First-principles data

At the PET-OMat-S (machine-learned potential) level, YFe4Si2 (P42/mnm) shows an atomic volume of 13.3 Å3/atom.
According to rigid-ion Morse (force field), SrMgZn3O5 (Cm) has an atomic volume of 11.1 Å3/atom.
According to PBEsol, RaPbTeO6 (P312) has an atomic volume of 17.2 Å3/atom.
According to r²SCAN, monoclinic ordered Rb0.5K3.5HClBr2 (Cm) has an atomic volume of 32.7 Å3/atom.
At the PET-MAD-S 1.6+D3(BJ) (machine-learned potential) level, monoclinic In2S5 (C2/m) shows an atomic volume of 23.4 Å3/atom.
According to rev-vdW-DF2, monoclinic Bi2SSeTe (Pm) has an atomic volume of 30.0 Å3/atom.
At the r²SCAN level, orthorhombic AgCu2AsSe4 (Fmm2) shows an atomic volume of 22.8 Å3/atom.
Experiment gives NbAu2 (P6/mmm) a volume of 16.89 Å³/atom (diffraction). According to PET-OMat-S (machine-learned potential), tetragonal NbAu2 (I4/mmm) has an atomic volume of 17.8 Å3/atom.